When Cu2CdSiSSe3 [Cm] is calculated with PET-OMat-S (machine-learned potential) (remark: without LO-TO splitting), the highest zone-center phonon is 440 cm-1.

When CoFePdNi [No. 10] is calculated with PBEsol+SOC, the magnetic moment is 1.39 μB/atom. Measurements on Fe0.25Co0.25Ni0.25Pd0.25 (alloy, Fm-3m) find a saturation moment per atom of 1.478 μB (magnetization isotherm at 50 K).

When diyttrium trisulfide (Y2S3) [No. 70] (+2% biaxial strain in the (001) plane, other dimensions held) is calculated with DFT (PBEsol), the hole mass (harmonic mean over directions) is 0.567 m_e, the energy relative to the unstrained cell is 6.502 meV/atom and the mean in-plane stress, positive in tension is 2.232 GPa.

When C8H12Cl4N4O2V2 [P-1] (at 0.5 GPa) is calculated with r2SCAN+rVV10, the volume is 12.2 Å³/atom. Experimentally, C8H12Cl4N4O2V2 (P-1) at ambient pressure has a volume of 13.76 Å³/atom (120 K, diffraction).

We ran r2SCAN meta-GGA on Cd2SnMg2Se5 [No. 107] and found that its formation energy is -0.89 eV/atom.

We ran HSE06 hybrid DFT on K2PdCd2Cl8 [C2/m] and found that its computed smallest direct gap is 3.416 eV and its hole mass (harmonic mean over directions) is 1.970 m_e.

We ran DFT (PBEsol) on Fe7Ir [No. 123] and found that its elastic constant C13 is 169.9 GPa, its elastic constant C33 is 307.8 GPa, its elastic constant C44 is 125.3 GPa, its largest spin moment on one atom is 2.514 μB, its Poisson's ratio (Hill average) is 0.300 and its longitudinal speed of sound in a polycrystal is 5.731 km/s.

We ran HSE06 hybrid DFT on YCuSe2 [No. 12] and found that its computed smallest direct gap is 2.131 eV, its hole mass (harmonic mean over directions) is 0.562 m_e, its shear modulus (Hill average) is 26.94 GPa, its Young's modulus (Hill average) is 68.82 GPa, its Poisson's ratio (Hill average) is 0.277 and its longitudinal speed of sound in a polycrystal is 3.993 km/s.

When Cu4GeTe5 [No. 166] is calculated with optB88-vdW (remark: doubtful: it includes the strain energy of another functional's geometry), the formation energy is 0.01 eV/atom.

When V2CAs2 [No. 166] (+0.75% biaxial strain in the (0001) plane) is calculated with rev-vdW-DF2, the computed band gap is 0.00 eV.

We ran WC on Cu2Sn2PBi3 [No. 5] (remark: doubtful: it includes the strain energy of another functional's geometry) and found that its formation energy is 0.21 eV/atom.

When Li2CaAg2P2 [No. 166] is calculated with PET-OMAD-S (machine-learned potential), the shear modulus (Hill average) is 30.88 GPa, the Young's modulus (Hill average) is 79.06 GPa, the elastic constant C11 is 140.1 GPa, the elastic constant C12 is 63.05 GPa, the elastic constant C13 is 19.88 GPa and the elastic constant C33 is 85.88 GPa.

When chalcopyrite silver gallium disulfide [No. 122] (+1.6% biaxial strain in the (110) plane) is calculated with HSE06 hybrid DFT (remark: doubtful: two programs disagree under PBEsol), the energy relative to the unstrained cell is 3.481 meV/atom.

When TiRu3 [No. 139] (on the lattice of TiAl3) is calculated with HSE06 hybrid DFT, the density of states within about 0.2 eV of the Fermi level is 1.019 states/eV per atom and the mean Fermi velocity is 3.547 10⁵ m/s.

When Sn2C3 [No. 44] is calculated with r2SCAN+rVV10, the density of states within about 0.2 eV of the Fermi level is 0.218 states/eV per atom.

When Ca2TeSe2 [No. 139] is calculated with r2SCAN meta-GGA, the onset of strong absorption (10 per μm) is 2.071 eV, the reflectance at 589 nm is 31.01 %, the refractive index at 589 nm is 3.435, the extinction coefficient at 589 nm is 0.499, the refractive index at 193 nm is 1.742 and the extinction coefficient at 193 nm is 1.685.